Simulation summary

crystal, space group, case, method, remark, result, lab value
delafossite CuYO2, "R-3m, rhombohedral", +2% biaxial strain in the (0001) plane, PET-OMAD-S+D3(BJ) (machine-learned potential), -, "strain energy per atom 7.300 meV per atom; average in-plane normal stress (+ tensile, − compressive) 3.839 GPa", -
lithium orthovanadate, "I4/mmm, tetragonal", -, RPA@r2SCAN, doubtful: it includes the strain energy of another functional's geometry, formation enthalpy -2.28 eV atom⁻¹, -
C14H14I2N2OZn, "P-1, triclinic", -, r2SCAN+D3(BJ)-ATM, doubtful, electron effective mass m* 6.35 m0, -
Cs2TeCl4Br2, "I4/mmm, tetragonal", -, PET-MAD-S 1.6 (machine-learned potential), -, average volume per atom 34.2 Å3/atom, -
ordered La4PtSeTe0.5S1.5, "C2/m, monoclinic", -2.25% biaxial strain in the (100) plane, DFT-r2SCAN, -, lattice parameter a 15.01 Å; lattice parameter b 8.279 Å; unit-cell parameter c 8.445 Å; ρ 7.179 g/cc; mean nearest-neighbor separation 2.910 Å; distance from selenium to the closest atom in its first coordination shell 2.959 Å, -
tin dioxide, "Fd-3m, cubic", -1.2% uniaxial strain along [110], DFT-HSE06, -, average volume per atom 14.7 Å3/atom, unstrained SnO2 (P42/mnm): volume 11.97 Å³/atom (diffraction)
PtRuTi4, "P4/mmm, tetragonal", -, optPBE-vdW, -, formation enthalpy -0.63 eV atom⁻¹, -
AuAgK2Rb2P2, "Pm, monoclinic", +1.5% biaxial strain in the (010) plane, DFT-HSE06, -, lattice parameter a 6.452 Å; lattice parameter b 12.24 Å; unit-cell parameter c 6.455 Å; ρ 4.162 g/cc; mean nearest-neighbor separation 2.947 Å; distance from silver to the closest atom in its first coordination shell 2.451 Å, -
PtCoO2, R-3m, "-3% uniaxial strain along [1-100], other dimensions held", DFT-r2SCAN, doubtful, strain energy per atom 11.69 meV per atom, -
CoMo, "Pm-3m, cubic", -, DFT-PBEsol, not the ground state, total magnetic moment per atom 0.93 μB/atom, -
Pd3RuGe4, "Pm, monoclinic", "+3% biaxial strain in the (001) plane, other dimensions held", DFT-r2SCAN, -, "near-Fermi-level density of states (DOS, window half-width ≈ 0.2 eV) 0.390 states/eV per atom; strain energy per atom 26.28 meV per atom; average in-plane normal stress (+ tensile, − compressive) 8.441 GPa", -
Zn4PbTe5, "R-3m, rhombohedral", -, PET-OMAD-S (machine-learned potential), without LO-TO splitting, top zone-centre optical mode 143 cm^-1, -
SnMg7, "P-6m2, hexagonal", -, DFT-r2SCAN, -, formation enthalpy -0.04 eV atom⁻¹, -
Mo3NbSe6Te2, "P3m1, trigonal", at 4 GPa, rev-vdW-DF2, -, average volume per atom 20.4 Å3/atom, -
Heusler InPd2Mn, -, +2% biaxial strain in the (001) plane, HISS, -, total magnetic moment per atom 1.20 μB/atom, -
Ga2ZnAg2S5, "Cm, monoclinic", -, DFT-PBEsol, -, electron effective mass m* 0.12 m0, -